Formula; Symmetry; System; Method; Remark; Highest optical phonon frequency at Γ [cm-1]; measured
HgAl3; P-6m2; -; WC; without LO-TO splitting; 326; -
ordered Hf0.125Ti0.875N; P2/m; -; PET-OMAD-S (machine-learned potential); without LO-TO splitting; 631; -
Ba3Mg2Ta3Sb10; Amm2; -; PET-MAD-S 1.6 (machine-learned potential); without LO-TO splitting; 258; -
AlAs (aluminium arsenide); -; -; r2SCAN; without LO-TO splitting; 358; highest zone-centre phonon = 363 cm⁻¹ (zinc blende, Raman)
alpha-lead monoxide; P4/nmm; -0.5% biaxial strain parallel to (001); rev-vdW-DF2; without LO-TO splitting; 403; -
Ni8CAs; P4/mmm; -; MACE-MPA-0 (machine-learned potential); without LO-TO splitting; 963; -
Sc3AuN; Pm-3m; -; LDA; without LO-TO splitting; 490; -
ZrOS (zirconium oxide sulfide); P213; -; PBEsol; without LO-TO splitting; 584; -